Task: estimate the DFT (PBEsol) result for a (010)-oriented surface of Pt2Si (space group Pnma) (3.6 Å slab).
Answer: surface energy σ 1.7 J m-2

Task: estimate the optB88-vdW result for ZB InAs (remark: doubtful: the k-mesh, or the interpolation on it, may be too coarse).
Answer: polycrystalline shear modulus in the Voigt-Reuss-Hill approximation 18.36 GPa, VRH Young's modulus 48.88 GPa, single-crystal elastic constant C11 65.27 GPa, single-crystal elastic constant C12 39.84 GPa, single-crystal elastic constant C44 23.49 GPa and Poisson's ratio (Voigt–Reuss–Hill average) 0.331
Measurements on it find a shear modulus of 29.5 GPa (isotropic average of measured elastic constants), a Young's modulus of 74 GPa, a C11 of 83.3 GPa (single crystal, 300 K), a C12 of 45.3 GPa (single crystal, 300 K), a C44 of 40 GPa (cubic, single crystal, 298 K, adiabatic) and a Poisson's ratio of 0.282 (isotropic average of measured elastic constants).

Task: estimate the DFT-LDA result for a (110)-oriented surface of chalcopyrite MgGeAs2 (4.2 Å slab).
Answer: surface energy σ 0.7 J m-2

Q: What does DFT-LDA give for YAl2Ge2 (space group P-3m1) (remark: doubtful: it includes the strain energy of another functional's geometry)?
A: The formation energy from the elements is -0.5 eV per atom.

Task: estimate the DFT (PBE) result for a (010) surface slab of CoFe (slab thickness ca. 10 Å, Miller indices {110} in the underlying cubic lattice, Mn substitution at the outermost Fe positions).
Answer: net magnetic moment μ 2.4 μ_B/atom

Q: What does DFT (PBE) give for Sr2MoRuO6 (space group I4/m)?
A: The frequency of the lowest Γ-point optical mode (negative values denote imaginary frequencies) is -33.74 cm⁻¹.

Task: estimate the DFT (PBEsol) result for Nb replacing Ti in TiO2 (space group P3121) (1 of 9 replaced) (remark: doubtful: the moment doesn't fit the electron count, so bands are partly filled on this k-mesh).
Answer: total spin magnetic moment of the cell 0.792 μB and maximum site-projected spin moment 0.149 μB

Q: What does PBEsol+D3(BJ) give for Sn2S3Te (space group P21/m)?
A: The V/N is 23 Å³/atom.